DFT results

| Compound | Symmetry | System | experimental value | Functional | Remark | Result |
|---|---|---|---|---|---|---|
| smithsonite (ZnCO3) | R-3c | - | - | HSE06@PBE | - | computed smallest direct gap 6.856 eV |
| intermetallic NbMo | No. 67 | - | - | DFT-PBEsol | without LO-TO splitting | ω$_{max}$(Γ) 253 cm-1 |
| L12 YPt3 | Pm-3m | - | - | DFT (LDA) | - | electronic density of states near the Fermi level (within about 0.2 eV) 0.658 states/eV per atom; ⟨v$_F$⟩ 4.268 10⁵ m/s |
| KMgP | P4/nmm | - | - | PET-OMAD-S (machine-learned potential) | - | stiffness matrix element C44 14.72 GPa; maximum phonon frequency at Γ (simulation cell) 337.9 cm-1; ν (Hill average) 0.227; longitudinal wave speed c$_L$ in a polycrystal 5.188 km/s; isotropic aggregate V$_S$ 3.083 km/s; Debye temperature from elastic wave velocities 349.9 K |
| aluminum hydride AlH$_3$ | No. 167 | under 4.5 GPa | AlH3 (R-3c) at ambient pressure: optical gap = 3.72 eV (powder, UV-vis diffuse reflectance absorption edge) | revPBE | - | computed band gap 2.91 eV |
| potassium platinum bromide K$_2$PtBr$_4$ | No. 123 | +1% (001) biaxial strain | - | DFT-r2SCAN | - | computed band gap 1.69 eV |
| calcium bromide CaBr$_2$ | No. 225 | - | - | HSE06@PBE | - | computed smallest direct gap 5.191 eV |
| hexagonal close-packed Ag | - | under 1.5 GPa | - | DFT-r2SCAN | - | basal-plane ρλ 8.154 10⁻¹⁶ Ω m²; ρλ product along [001] 8.807 10⁻¹⁶ Ω m² |
| antiperovskite Ca$_3$NBi | - | - | - | DFT-PBEsol | - | arithmetic mean of the Voigt and Reuss shear moduli 50.80 GPa; aggregate Young's modulus Y (VRH) 118.4 GPa; stiffness matrix element C11 125.6 GPa; stiffness matrix element C12 25.60 GPa; stiffness matrix element C44 51.33 GPa |
| intermetallic IrRhPt$_2$ | No. 156 | - | - | PET-OMat-S (machine-learned potential) | - | V/N 15.0 A^3/atom |
| cubic NbC | - | - | zone-centre TO phonon = 17 THz, or 567 cm⁻¹ (zone-centre optical mode, TO and LO not distinguished) | PET-OMat-S (machine-learned potential) | without LO-TO splitting | ω$_{max}$(Γ) 476 cm-1 |
| SrSn2P2 | P-3m1 | - | - | DFT-PBEsol | doubtful: the cell is unstable against strain in DFT | stiffness matrix element C11 47.92 GPa; stiffness matrix element C12 78.86 GPa; stiffness matrix element C13 19.51 GPa; stiffness matrix element C33 70.63 GPa; stiffness matrix element C44 17.41 GPa |
| rhenium carbide ReC$_2$ | No. 194 | - | - | DFT-PBE | - | electronic density of states near the Fermi level (within about 0.2 eV) 0.394 states/eV per atom |
| indium gallium phosphide InGa$_2$P$_3$ | No. 119 | - | - | DFT-PBEsol | without LO-TO splitting | ω$_{max}$(Γ) 356 cm-1 |
| LiGaO2 | I41/amd | - | LiGaO2 (Pna21): thermal conductivity = 17 W/(m K) (single crystal, 295 K, 3-omega) | DFT-PBEsol | - | softest optical mode frequency at q = 0 (negative if unstable) 172.9 cm-1; directionally averaged lattice thermal conductivity κ$_L$ at 300 K 8.859 W/(m K); lattice thermal conductivity perpendicular to the c axis at 300 K 9.087 W/(m K); κ$_L$ along the c axis at 300 K 8.403 W/(m K); orientation-averaged phonon thermal conductivity at 300 K for isotopically pure material 8.895 W/(m K) |
| Al$_2$BSb$_3$ | No. 156 | - | - | DFT-PBEsol | - | electronic density of states near the Fermi level (within about 0.2 eV) 0.040 states/eV per atom; arithmetic mean of the Voigt and Reuss shear moduli 33.48 GPa; aggregate Young's modulus Y (VRH) 85.01 GPa; stiffness matrix element C11 103.7 GPa; stiffness matrix element C12 35.59 GPa; stiffness matrix element C13 34.96 GPa |